Calculated properties

HfTiSi4 [F222], (110) surface, 8.5 Å film; RPBE; calculated bandgap energy: 0.0 eV
BiPO4 (bismuth orthophosphate) [#63], (001) surface, film 10.8 angstroms in thickness; DFT (PBEsol); calculated bandgap energy: 3.9 eV; vs experiment: bulk BiPO4 (phase not stated): optical gap = 4.2 eV (Tauc-type extrapolation, hydrothermal powder, UV-Vis diffuse reflectance)
corundum-type diindium trioxide(0001) slab, film 4.9 angstroms in thickness; HSE06@PBE; calculated bandgap energy: 2.7 eV; vs experiment: bulk In2O3 (corundum type, R-3c): band gap = 3.0 eV (approximate)
Pb1 Se1 Sn1 Te1(11-20) slab [#160], film 8.8 angstroms in thickness; HSE06@PBE; calculated bandgap energy: 1.3 eV
yttrium scandium indium nitride YSc2In2N5 [#44], (010) surface, film 6.9 angstroms in thickness; PBEsol0; calculated bandgap energy: 2.4 eV
3R-tungsten(IV) sulfide [#160], free-standing 2D crystal, 1-layer; DFT (PBE); calculated bandgap energy: 1.8 eV; vs experiment: WS2 (R3m): optical gap = 2.02 eV (film, 1 layer, photoluminescence band centre)
Ge1 Sb2 Se2 Te2 [#160], free-standing 2D crystal, 1-layer; r²SCANh; calculated bandgap energy: 0.8 eV
c-elemental silicon(001) slab, H-terminated 8.2 Å slab; r2SCAN meta-GGA; calculated bandgap energy: 1.7 eV; vs experiment: bulk Si (diamond cubic, Fd-3m): band gap = 1.12 eV (300 K, absorptance spectroscopy with Tauc analysis)